According to SevenNet-0 (machine-learned potential), Zn3ScInSe6 (R3) has an enthalpy of formation of -0.8 eV atom⁻¹. According to HSE06, BaCaNH (P6_3mc) (+2.4% axial strain in the [0001] direction) (remark: doubtful: two programs disagree under PBEsol) has a mh* (harmonic average over directions) of 1.720 m0. At the vdW-DF level, ordered Al0.75Ga0.25O (C2) shows a calculated direct band gap of 3.000 eV. According to r2SCAN, NiAu2 (Cmcm) (remark: doubtful: two programs disagree under PBEsol) has a relative energy E_rel (reference: I4/mmm ordering) of 35.09 meV/atom. According to BEEF-vdW, HfNbSe2Te2 (P3m1) has an average volume per atom of 28 Å^3/atom. At the HISS level, Cu9Cd2Ge (P4/mmm) shows an average volume per atom of 14 Å^3/atom. At the N12 level, IrNi3Cu3 (I4mm) (remark: doubtful: it includes the strain energy of another functional's geometry) shows an enthalpy of formation of 0.1 eV atom⁻¹. According to r2SCAN, Ba2CN2Cl2 (C2/m) (in the Eu2CN2Cl2 lattice) (remark: doubtful) has a CBM effective mass of 1.84 m0. At the PBEsol level, ZrTiO4 (P-421m) (remark: without LO-TO splitting) shows a top zone-centre optical mode of 783 cm-1. As measured, ZrTiO4 (zirconium titanate, Zr/Ti disordered, Pbcn) has a highest zone-centre phonon of 790 cm⁻¹ (powder, Raman spectroscopy). At the HSE06 level, ordered In0.25Al0.75As0.5P0.5 (P3m1) (-1.5% axial strain in the [11-20] direction) shows a CBM effective mass of 0.35 m0. According to PBEsol, MgFe2O3 (C2/m) has an average volume per atom of 9 Å^3/atom. According to optB88-vdW, Pt7Pd2 (P-31m) has an electronic density of states near the Fermi level (within about 0.2 eV) of 1.875 states/eV per atom. At the r²SCAN50 level, Na2PbMnP2O8 (P-3m1) shows a calculated band-gap energy of 8.9 eV. At the TASK level, C6H16Al2Cl4N2 (P-1) (at 1 GPa) shows a CBM effective mass of 0.90 m0. At the MACE-MPA-0 (machine-learned potential) level, MgZnPI (Pmm2) shows an arithmetic mean of the Voigt and Reuss shear moduli of 12.24 GPa, a Young's modulus (Voigt–Reuss–Hill average) of 32.54 GPa, a ν (Hill average) of 0.329, a longitudinal wave speed cL in a polycrystal of 3.660 km s⁻¹, an aggregate shear-wave velocity VS of 1.848 km s⁻¹ and a ΘD (elastic) of 201.5 K. According to PET-OMat-S (machine-learned potential), PtZr3S6Se2 (R-3m) (-1.6% axial strain in the [0001] direction) has an average volume per atom of 23 Å^3/atom. At the r2SCAN level, MgCu2SiSSe3 (Cm) (-0.8% (001) biaxial strain) shows a calculated band-gap energy of 1.5 eV. According to HSE06, MgV2ZrO6 (R3) (ferromagnetic) has a magnetic moment of 0.4 μ_B/atom. At the mBJ level, BaMg2O3 (Immm) shows a CBM effective mass of 0.63 m0. According to PBEsol, Ti2Mo5Co (Pmmm) (+1% uniaxial strain along [100]) has an electronic density of states near the Fermi level (within about 0.2 eV) of 0.785 states/eV per atom, a degree of spin polarisation around EF of 10.13 %, a highest spin moment of any atom of 0.861 Bohr magnetons, a strain energy of 1.287 meV/atom and a uniaxial stress (tension positive) of 2.718 GPa. At the r2SCAN level, SrCaO2 (P-3m1) (P-3m1 order with 38% unlike pairs) shows an average volume per atom of 15 Å^3/atom. At the PET-OMat-S+D3(BJ) (machine-learned potential) level, Sc2CI2 (P-3m1) (-0.5% (0001) biaxial strain) shows an average volume per atom of 22 Å^3/atom. According to HSE06+D3(BJ), HfTiVTe6 (P3m1) (+1.6% biaxial strain in (0001), no Poisson relaxation) has a calculated band-gap energy of 0.0 eV. At the PET-MAD-S 1.6 (machine-learned potential) level, WRuIr2O8 (Cmm2) (+1% axial strain in the [100] direction) shows an average volume per atom of 11 Å^3/atom. At the LDA level, In2HfBr5I (I4mm) shows a CBM effective mass of 0.97 m0. According to r2SCAN, VMo8 (I4/mmm) (+2.4% (001) biaxial strain) has a unit cell dimension a of 9.618 angstrom, a lattice parameter c of 3.086 angstrom, a density ρ of 9.522 g/cm3, an average nearest-neighbor distance ⟨dNN⟩ of 2.731 angstrom, a shortest V–X distance (X in the first shell) of 2.729 angstrom and a first-shell V bond distance (max.) of 2.729 angstrom. According to optB88-vdW, CH3F2NOS (P-1) (pressurized to 2 GPa) has a CBM effective mass of 1.15 m0. At the r2SCAN level, TaMoC2 (P-6m2) shows a density ρ of 11.47 g/cm3, an average nearest-neighbor distance ⟨dNN⟩ of 2.212 angstrom, a unit cell dimension a of 2.974 angstrom, a lattice parameter c of 5.688 angstrom and an avg. NN distance at the Ta site (6 neighbors) of 2.266 angstrom. According to HSEsol, Al4SiC4 (P63mc) has a calculated direct band gap of 2.640 eV. Measurements on it find a smallest direct gap of 3.2 eV (hexagonal wurtzite-type Al4SiC4, phase modulated spectroscopic ellipsometry). According to r²SCAN+rVV10, Mg2MnIBr5 (Cm) (ferromagnetic) has a calculated band-gap energy of 3.0 eV. At the LDA level, Mn3Ni2IrSi6 (C2/m) shows a calculated band-gap energy of 0.0 eV. At the GFN1-xTB (tight binding) level, In4Ga2P5As (P3m1) (+4.5% axial strain in the [1-100] direction) shows an average volume per atom of 25 Å^3/atom.